Compound; Space group; System; Method; Remark; Result; measured
KInO; C2/m, no. 12; -; HSE06 hybrid DFT; -; calculated minimum direct band gap 1.43 eV; -
SrInN; P4/nmm, no. 129; -; r2SCAN+rVV10; -; "mass per unit volume 5.83 g/cm³; E_compound − E_competing phases 25 meV per atom; cohesive energy per atom 3.78 eV/atom; electronic density of states at the Fermi level N(E_F) 0.16 per eV per atom"; -
Cu2ScInO4; R-3m, no. 166; -; r2SCAN meta-GGA; -; magnetic moment per atom 0.00 μB per atom; -
Mo2CH; I41/amd, no. 141; -; anisotropic Eliashberg theory in PBEsol; -; critical temperature within the anisotropic Migdal–Eliashberg formalism 11.2 K; -
Ni4Be3Si3; P-3m1; -; r2SCAN meta-GGA; -; "electrical resistivity due to phonon scattering at 300 K in the direction of highest conductivity, calculated with r²SCAN 5.76 micro-ohm cm; ρ_max/ρ_min over crystal directions in r2SCAN 1.87; Ziman resistivity ρ_e-ph at T = 77 K (r²SCAN) 0.47 micro-ohm cm; temperature coefficient of the phonon-limited resistivity at 300 K in r2SCAN 0.436 % per K; Drude relaxation time at 300 K (r2SCAN) 23.6 fs; intraband plasma energy at the r2SCAN level 5.51 eV"; -
YCu2Si2; I4/mmm; -; r2SCAN meta-GGA; -; average volume per atom 15.6 Å³ per atom; -
BaAgSn3; I4mm, no. 107; -; r2SCAN meta-GGA; -; "mass per unit volume 6.88 g/cm³; cohesive energy per atom 3.38 eV/atom; electronic density of states at the Fermi level N(E_F) 0.245 per eV per atom"; -
Sm2ThAlC; P4/mmm, no. 123; -; r2SCAN meta-GGA; -; E_f -0.36 eV/atom; -
RaPt2O4; P-1; -; r2SCAN meta-GGA; the magnetic order is undecided; "largest local moment 0.24 Bohr magnetons; μ_0M_s 0.03 T; magnitude of the spin polarisation P at the Fermi energy 43 %; energy change from FM to the most stable non-FM ordering 10 meV per magnetic atom"; -
SrIn3; P63/mmc, no. 194; compare: mixture; BEEF-vdW; -; "BEEF-vdW formation energy -0.330 eV/atom; formation energy uncertainty from the BEEF-vdW ensemble 0.060 eV/atom; ensemble error estimate for the energy with respect to the mixture of competing phases 47 meV per atom; fraction of the ensemble in which it is lower in energy than the mixture of competing phases 65 %"; -
monoclinic As2Se3; P21/c, no. 14; -; HSE06 hybrid DFT; -; calculated band gap E_g 2.00 eV; band gap 1.99 eV (an indirect gap, at 10 K, by electroabsorption, on a single crystal)
La2GaAlO6; R-3, no. 148; -; r2SCAN meta-GGA; -; magnetic moment per atom 0.00 μB per atom; -
InF3; R-3c; -; HSE06 hybrid DFT; -; E_f -2.66 eV/atom; formation enthalpy -1189 kJ/mol, or -3.081 eV/atom
CaMgBiSb; P4/nmm, no. 129; -; r2SCAN+rVV10; -; magnetic moment per atom 0.00 μB per atom; -
RbAuO2; Cmcm, no. 63; -; r2SCAN meta-GGA; -; "mass per unit volume 6.03 g/cm³; E_compound − E_competing phases -116 meV per atom; cohesive energy per atom 3.35 eV/atom"; density 6.2 g/cm³ (KCuO2 type, X-ray diffraction)
Li3MgPd2Ge2; P-4m2, no. 115; -; r2SCAN meta-GGA; -; average volume per atom 14.3 Å³ per atom; -
LiAlP2S6; R3, no. 146; -; r2SCAN+rVV10; -; calculated band gap E_g 3.08 eV; -
SrAg2Tl; Imma, no. 74; -; r2SCAN meta-GGA; -; magnetic moment per atom 0.00 μB per atom; -
Cs2SCl5; P4/mmm; -; HSE06 hybrid DFT; -; calculated band gap E_g 1.65 eV; -
Hg2W2O7; P-1, no. 2; -; r2SCAN meta-GGA; -; "mass per unit volume 8.06 g/cm³; E_compound − E_competing phases 33 meV per atom; cohesive energy per atom 5.10 eV/atom"; -
LaCuAl4Ge2; R-3m; -; r2SCAN meta-GGA; -; magnetic moment per atom 0.00 μB per atom; -
InAlS3; Cc; -; r2SCAN meta-GGA; -; smallest direct gap of the r2SCAN band structure underlying the model 2.98 eV; -
SrGa2Si2; I4/mmm; -; r2SCAN meta-GGA; -; "mass per unit volume 4.61 g/cm³; cohesive energy per atom 3.62 eV/atom; electronic density of states at the Fermi level N(E_F) 0.305 per eV per atom"; -
Hf2SnP; P63/mmc, no. 194; -; r2SCAN meta-GGA; -; magnetic moment per atom 0.00 μB per atom; -